Simulation summary

formula & symmetry & case & functional & remark & volume [Å³ per atom] & lab value \\
\hline
MgLaPdSi$_{2}$ & No. 22 & - & DFT-HSE06 & - & 19.2 & - \\
P & No. 10 & -0.5% [010] uniaxial strain & rVV10 & - & 20.8 & unstrained P (Cmce): volume = 19.03 Å³/atom (293 K, diffraction) \\
BaMn$_{2}$Bi$_{2}$ & No. 139 & under 2 GPa & MACE-MPA-0 (machine-learned potential) & - & 26.7 & - \\
Ti2TaMoNb2C6 & C2 & - & DFT-PBEsol & - & 10.5 & - \\
MgLu3C & Pm-3m & - & vdW-DF-cx & - & 22.1 & - \\
B4N3P & Cm & -1% biaxial strain in the (001) plane & DFT-PBEsol & - & 7.1 & - \\
CaCuAl & P-6m2 & - & PET-OMat-S (machine-learned potential) & doubtful: it relaxed to a cell whose proportions differ from the given one's by over 8% & 21.1 & - \\
TiNiSi$_{2}$ & No. 129 & - & DFT-r2SCAN & - & 13.3 & - \\
ordered Ge$_{0.5}$Si$_{2.5}$C & No. 156 & - & DFT-PBEsol & - & 14.7 & - \\
NaK$_{2}$RbBr$_{4}$ & No. 10 & - & DFT (LDA) & - & 31.8 & - \\
NiSnF$_{6}$ & No. 148 & under 2.5 GPa & DFT-HSE06 & - & 12.6 & NiSnF6 (R-3) at ambient pressure: volume = 13.18 Å³/atom (diffraction) \\
TaRu$_{2}$ & No. 187 & - & DFT-HSE06 & - & 14.8 & - \\